Crystal, Symmetry, System, Theory, Result, experimental value
SnBa2, No. 62, -, DFT-PBE, energy of formation -0.61 eV per atom, -
SnGe, P2/c, -, GFN1-xTB (tight binding), volume 20.3 Å³ per atom, -
cubic potassium hexachlorostannate, -, -, WC, volume 27.8 Å³ per atom, volume 27.45 Å³/atom (diffraction)
V2Nb4Rb2O13, No. 12, -, PBE+U, lattice constant a 16.23 Å; lattice constant b 4.046 Å; lattice constant c 9.652 Å; β of the conventional cell 99.70 °, -
Ti2NbHfO8, No. 115, -, DFT-PBE, largest spin moment on one atom 0.306 μB, -
AlGaS3, No. 148, -, DFT (LDA), elastic Debye temperature 433.4 K, -
SnSi7, No. 8, uniaxial [100] strain of +3%, GFN1-xTB (tight binding), volume 23.3 Å³ per atom, -
Ti6HfC7, No. 166, ε_biax = -1.5% in the (0001) plane, DFT-PBE, lattice constant a 3.057 Å; lattice constant c 53.49 Å; density 6.328 g/cm³; mean distance to the nearest neighbour 2.170 Å; shortest distance from Ti to its first shell of neighbours 2.164 Å; longest distance from Ti to its first shell of neighbours 2.165 Å, -
SnCuBaO4, No. 107, -, revPBE, volume 14.6 Å³ per atom, -
ScInO3, No. 161, -, DFT (LDA), shear modulus (Hill average) 74.01 GPa; Young's modulus (Hill average) 196.4 GPa; elastic constant C11 315.5 GPa; elastic constant C12 168.2 GPa; elastic constant C13 130.2 GPa, -
Sn2GeSi3N8, No. 6, -, DFT-HSE06, calculated smallest direct gap 3.371 eV, -
SnCaSe2, No. 166, -, DFT-PBE, volume 27.7 Å³ per atom, -
Al2RhRu, No. 6, -, DFT-PBE, density of states within about 0.4 eV of the Fermi level 0.355 states/eV per atom; energy relative to the P2/m structure -2.95 meV/atom, -
VReS2Te2, P-6m2, -0.75% biaxial strain in the (0001) plane, r2SCAN+rVV10, density of states within about 0.2 eV of the Fermi level 0.493 states/eV per atom, -
rhombohedral lanthanum aluminate, No. 167, -, DFT-PBEsol, static permittivity 26.7, "static permittivity 23.7 (rhombohedral, polycrystal, orientational average, capacitance)"
Ga3Ni12Hf, No. 123, -, PET-OMat-S (machine-learned potential), volume 11.8 Å³ per atom, -